Computed values

rocksalt zinc telluride / revPBE (remark: without LO-TO splitting) / ω_max(Γ): 77 cm^-1; vs observed: ZnTe (F-43m): highest zone-centre phonon 176.8 cm⁻¹ (inelastic neutron scattering at room temperature)